Simulation summary

Q: What does DFT (LDA) give for monoclinic ordered Ba0.2Ca0.8Se [C2/m, No. 12] (remark: doubtful: it includes the strain energy of another functional's geometry)?
A: The enthalpy of formation is -2.0 eV/atom.

Task: estimate the BEEF-vdW result for a neutral vacant Se site (next to 1 Ga and 3 Zn) in rhombohedral CuZn2GaSe4 [R3m, No. 160] (pure-element reservoirs, 32-atom supercell) (remark: doubtful: it includes the strain energy of another functional's geometry).
Answer: E_f 1.4 eV

Q: What does hybrid DFT (HSE06) give for monoclinic HfSn3O8 [Cm, No. 8]?
A: The computed largest Eg near the Fermi energy is 4.089 eV and the computed energy separation between the highest filled and lowest empty states is 4.089 eV.

Task: estimate the DFT (r2SCAN) result for trigonal PdFeTe2 [P-3m1, No. 164].
Answer: unit cell dimension a 4.245 Å, lattice constant c 5.519 Å, crystal density 8.048 g cm⁻³, average nearest-neighbor distance 2.773 Å and smallest interatomic separation 2.759 Å

Q: What does hybrid DFT (HSE06) give for a Cl dopant on an O site (site 3 of 3) in monoclinic Y2ZrO5 [C2/c, No. 15] (1 out of 20)?
A: The unit cell dimension a is 11.62 Å, the cell parameter along the b axis is 5.702 Å, the lattice constant c is 7.826 Å, the mean dopant–neighbour distance over the 4 closest atoms is 2.674 Å and the per-atom volume change ΔV/V0 is 4.026 %.

Task: estimate the hybrid DFT (HSE06) result for tetragonal zinc diarsenide (ZnAs2) [P43212, No. 96].
Answer: computed electronic band gap 1.8 eV
Measurements on ZnAs2 (P21/c) find a band gap of 0.92 eV.

Task: estimate the hybrid DFT (HSE06) result for Tl substituting for In in In2MnTeO8 [Cmmm] (12.5% Tl).
Answer: unit cell dimension a 6.571 Å, cell parameter along the b axis 6.954 Å, lattice constant c 6.172 Å, mean dopant–neighbour distance over the 6 closest atoms 2.199 Å and per-atom volume change ΔV/V0 0.862 %

Task: estimate the DFT-PBEsol result for a Ge dopant on an Al site in MgCu2-type lanthanum dialuminide (1 out of 16).
Answer: density of states within about 0.4 eV of the Fermi energy 0.622 states/eV per atom

Task: estimate the PBE0 result for monoclinic Cs4AgAuBi2 [C2/m, No. 12] (remark: doubtful: it includes the strain energy of another functional's geometry).
Answer: energy of mixing ΔE_mix (reference states: Cs2AuBi and Cs2AgBi, both in space group Cmcm) 1.779 meV atom⁻¹

Q: What does r²SCAN+D3(BJ)-ATM give for orthorhombic Ta2Ru5As(100) [Pbam, No. 55] (slab thickness = 13.5 Å)?
A: The work function Φ is 4.2 eV.

Task: estimate the SevenNet-l3i5 (machine-learned potential) result for rhombohedral Ga4Al2N3AsP2 [R3, No. 146].
Answer: V/N 16 Å³/atom

Task: estimate the DFT (LDA) result for rhombohedral ordered PbSe0.4Te0.6(11-20) [R-3m, No. 166] (slab thickness = 8.9 Å).
Answer: ionization potential 5.0 eV

Q: What does DFT-PBEsol give for orthorhombic SrNi2ZnF8 [Cmmm, No. 65]?
A: The B0 is 94 GPa.

Q: What does hybrid DFT (HSE06) give for an Al dopant on an In site (10-fold site) in hexagonal Zn2In3 [P63/mmc, No. 194] (1 out of 18)?
A: The substitutional energy is 0.3 eV.

Q: What does hybrid DFT (HSE06) give for a thin (100)-oriented layer of CaCuP2 (approximately 10 Å thick, indexed in the unit cell of the ordered structure) (remark: doubtful)?
A: The density of states within about 0.2 eV of the Fermi energy is 0.235 states/eV per atom.

Q: What does DFT-PBEsol give for Ba2Sr6Ca [C2/m]?
A: The density of states within about 0.2 eV of the Fermi energy is 1.348 states/eV per atom.

Task: estimate the hybrid DFT (HSE06) result for monoclinic Cu2RuPtZn [C2, No. 5].
Answer: density of states within about 0.4 eV of the Fermi energy 0.551 states/eV per atom and energy of mixing ΔE_mix (reference states: Cu3PtZn and Ru3PtZn, both in space group C2/c) 162.7 meV atom⁻¹

Task: estimate the AM05 result for a Nb dopant on a Ta site in orthorhombic TiTaCo2Al4 [Pmm2, No. 25] (1 out of 4) (remark: doubtful: it includes the strain energy of another functional's geometry).
Answer: substitutional energy -0.2 eV

Task: estimate the hybrid DFT (HSE06) result for tetragonal RbSrSb(100) [P4/nmm, No. 129] (slab thickness = 14.0 Å).
Answer: electron affinity (EA) 2.2 eV

Q: What does SCAN+rVV10 give for monoclinic Sn6SSe5 [C2/m, No. 12] (remark: doubtful: it includes the strain energy of another functional's geometry)?
A: The enthalpy of formation is -0.4 eV/atom.

Q: What does hybrid DFT (HSE06) give for Ti substituting for Si (site 3 of 3) in open-framework Si (Si24) [Cmcm] (1 in 36)?
A: The computed largest Eg near the Fermi energy is 0.994 eV and the computed energy separation between the highest filled and lowest empty states is 0.994 eV.
Experimentally, undoped Si (Si24, orthorhombic, Cmcm) has a band gap of 1.3 eV (direct, approximate value).

Q: What does hybrid DFT (HSE06) give for rhombohedral Ni3AuBi8(0001) [R-3, No. 148] (slab thickness = 7.5 Å) (remark: doubtful: the cells may differ in a second way, such as a distortion that only some of them made, so their differences needn't come from the stated change)?
A: The work function Φ is 4.2 eV.

Q: What does DFT (r2SCAN) give for trigonal tantalum disilicide (TaSi2) [P3112, No. 151]?
A: The density of states within about 0.4 eV of the Fermi energy is 0.283 states/eV per atom.

Q: What does DFT (r2SCAN) give for a vanadium dopant on a Nb site in A15 Nb3Au (V doping level: 4.17%)?
A: The density of states within about 0.4 eV of the Fermi energy is 1.084 states/eV per atom, the degree of spin polarisation around EF is 5.55 %, the total magnetization of the cell is 6.212 μ_B and the largest local magnetic moment (spin contribution) is 1.548 μ_B.

Q: What does DFT (r2SCAN) give for tetragonal MoPt3Cu2(101) [P4/mmm, No. 123] (slab thickness = 5.3 Å)?
A: The density of states within about 0.2 eV of the Fermi energy is 0.690 states/eV per atom.

Task: estimate the DFT (r2SCAN) result for KAuTe [P63/mmc].
Answer: unit cell dimension a 4.714 Å and lattice constant c 9.785 Å
Experimentally, it has a = 4.646, c = 9.744 Å (diffraction).

Q: What does HSEsol give for hexagonal WS2O [P6/mmm, No. 191]?
A: The computed electronic band gap is 0.0 eV.

Q: What does MS1 give for a thin (001)-oriented layer of Mg4PdBi (approximately 10 Å thick, indexed in the unit cell of the ordered structure)?
A: The density of states within about 0.2 eV of the Fermi energy is 0.337 states/eV per atom.

Q: What does r²SCAN+rVV10 give for an Au dopant on a Mg site in cubic Mg6SnO8 [Fm-3m, No. 225] (1 out of 24)?
A: The total magnetization of the cell is 1 μ_B and the largest local magnetic moment (spin contribution) is 0.520 μ_B.

Task: estimate the DFT (r2SCAN) result for a neutral vacant Mo site in trigonal CsFeMo2O8 [P-3, No. 147] (pure-element reservoirs, 36-atom supercell) (remark: not the ground state).
Answer: E_f 11.3 eV

Task: estimate the hybrid DFT (HSE06) result for neutral interstitial P in monoclinic InB4P5 [Cm, No. 8] (pure-element reservoirs, 30-atom supercell) (remark: doubtful: it includes the strain energy of another functional's geometry).
Answer: E_f 3.8 eV

Task: estimate the mBEEF result for orthorhombic Ag5Cu3 [Pmm2, No. 25].
Answer: computed electronic band gap 0.0 eV